Calculated properties

Calculations on GaFe3N (No. 221) with DFT-PBEsol (remark: doubtful: two programs disagree under PBEsol; without LO-TO splitting) yield a maximum zone-center phonon frequency (no LO-TO splitting) of 600 1/cm.

With DFT-r2SCAN, we obtain for CuCa2O3 (No. 71) (uniaxial [100] strain of -1%) (remark: without LO-TO splitting) a maximum zone-center phonon frequency (no LO-TO splitting) of 656 1/cm. Measurements on unstrained CuCa2O3 (Immm) find a highest zone-centre phonon of 670 cm⁻¹ (powder, FTIR transmission).

Calculations on Mg2KRbAs2 (No. 99) with PET-OMat-S (machine-learned potential) (remark: without LO-TO splitting) yield a maximum zone-center phonon frequency (no LO-TO splitting) of 282 1/cm.

With PET-OMat-S (machine-learned potential), we obtain for Ni2MoMgC (No. 123) (using the MgFeNi2C cell parameters) (remark: without LO-TO splitting) a maximum zone-center phonon frequency (no LO-TO splitting) of 978 1/cm.